DFT results

compound	symmetry	system	functional	remark	result	expt.
V2Ag2MgBaO8	#147	+0.8% [0001] uniaxial strain	DFT-HSE06	-	volume 13.7 Å³/atom	-
InFeCe3	#221	-	DFT-r2SCAN	-	volume 25.9 Å³/atom	-
Sn4Ni3	#12	-3.6% [100] uniaxial strain	DFT (LDA)	-	theoretical band gap 0.00 eV	unstrained Sn4Ni3 (C2/m): band gap 0 eV (metallic, no gap)
WCr4Mo2	R-3m	-	MACE-MPA-0 (machine-learned potential)	without LO-TO splitting	top optical phonon 271 cm-1	-
C8H6O4S2W	#2	external pressure of 2 GPa	rVV10	-	mean electron mass 3.24 m_e	-
CaMnAlIn2	P4/mmm	-	DFT-PBEsol	not the ground state; doubtful	volume 22.5 Å³/atom	-
Al2Te2ClBr	Cm	-	vdW-DF-cx	-	theoretical smallest direct gap 2.541 eV	-
Ga2Al2Sb3As	#156	-	DFT-PBEsol	-	lowest optical phonon at the zone centre (negative if imaginary) 37.54 cm⁻¹; reflectance at 589 nm 42.96 %; refractive index at 589 nm 4.656; extinction coefficient at 589 nm 0.812; refractive index at 193 nm 0.824; extinction coefficient at 193 nm 2.317	-
B2 CuPd	#221	-	DFT-r2SCAN	-	lattice constant a 2.984 Å; density 10.63 g/cm³; mean distance to the nearest neighbour 2.584 Å; shortest distance from Pd to another atom 2.584 Å	a = 2.988 Å (CsCl type)
CdIn6Ca2	#164	-	PBEsol+SOC	-	density of states within about 0.2 eV of the Fermi level 0.391 states/eV per atom	-
La5BaSe8	#82	-	DFT-r2SCAN	-	energy of formation -2.33 eV/atom	-
Zn3Hg3CdTe7	#160	-	DFT-r2SCAN	-	lattice constant a 4.502 Å; lattice constant c 77.63 Å; density 6.594 g/cm³; mean distance to the nearest neighbour 2.728 Å	-
TiSn2S6	#162	-	DFT (LDA)	-	elastic constant C44 14.30 GPa; Poisson's ratio (Hill average) 0.273	-
RhMgSi2	#11	-	HSEsol	-	volume 15.7 Å³/atom	-
Ru3MnLa2As4	#115	-	SevenNet-0 (machine-learned potential)	-	energy of formation -0.70 eV/atom	-
skippenite (Bi2Se2Te)	#166	+3.6% [0001] uniaxial strain	PET-MAD-S 1.6+D3(BJ) (machine-learned potential)	-	volume 31.3 Å³/atom	unstrained Bi2Se2Te (R-3m): volume 29.43 Å³/atom (diffraction)
Bi2RaO6	#162	-	MS-PBEl	-	hole mass (harmonic mean over directions) 2.023 m_e	-
Mo2Co2Si3Ge	#99	-	DFT-PBEsol	-	energy of formation -0.25 eV/atom	-
Nb2Mo2CN3	P3m1	at 1.5 GPa	DFT-PBEsol	-	density of states within about 0.2 eV of the Fermi level 0.400 states/eV per atom	-
ordered HfTe0.25Se0.75	#5	+0.8% (010) biaxial strain	PET-OMAD-S (machine-learned potential)	-	energy relative to the unstrained cell 1.787 meV/atom; mean in-plane stress, positive in tension 1.783 GPa	-
PbTaO3	Pm-3m	-	SevenNet-0 (machine-learned potential)	-	energy of formation -2.07 eV/atom	-
Ni3Hf3Ge2Si	#189	+1.2% (10-10) biaxial strain	DFT-PBEsol	-	density of states within about 0.2 eV of the Fermi level 0.505 states/eV per atom; energy relative to the unstrained cell 3.452 meV/atom; mean in-plane stress, positive in tension 3.106 GPa	-
C6H18B3Cl6N3Ge3	#161	-	SevenNet-0+D3(BJ) (machine-learned potential)	-	bulk modulus 13 GPa	-
Ta5CN4	R-3m	-	rSCAN	-	density of states within about 0.2 eV of the Fermi level 0.340 states/eV per atom	-
ZrMn2P2	I4/mmm	-	SevenNet-l3i5 (machine-learned potential)	doubtful: it relaxed to a cell whose proportions differ from the given one's by over 8%; without LO-TO splitting	top optical phonon 397 cm-1	-
Ga6As3Sb2Bi	#12	cell parameters taken from Sc6As3Sb2Bi	BEEF-vdW	-	density of states within about 0.4 eV of the Fermi level 0.509 states/eV per atom	-
Al4CuNi4Ir	#8	+3% (100) biaxial strain	rSCAN	-	density of states within about 0.2 eV of the Fermi level 0.481 states/eV per atom	-
W4S4Te3Se	#8	-0.8% [010] uniaxial strain	PET-MAD-S 1.6+D3(BJ) (machine-learned potential)	-	energy relative to the unstrained cell 0.725 meV/atom; uniaxial stress, positive in tension -1.402 GPa	-
RhHf3	#63	-	r²SCAN+SOC	-	energy of formation -0.37 eV/atom	-
PbBi2HfO6	R3	-	DFT-PBEsol	-	median energy of the optical transitions 5.517 eV	-
SnTi2Ca2O8	#12	-1.5% [001] uniaxial strain	DFT-HSE06	-	volume 12.8 Å³/atom	-
Al6Ni5	#71	-	DFT-PBEsol	-	lowest optical phonon at the zone centre (negative if imaginary) 139.0 cm⁻¹	-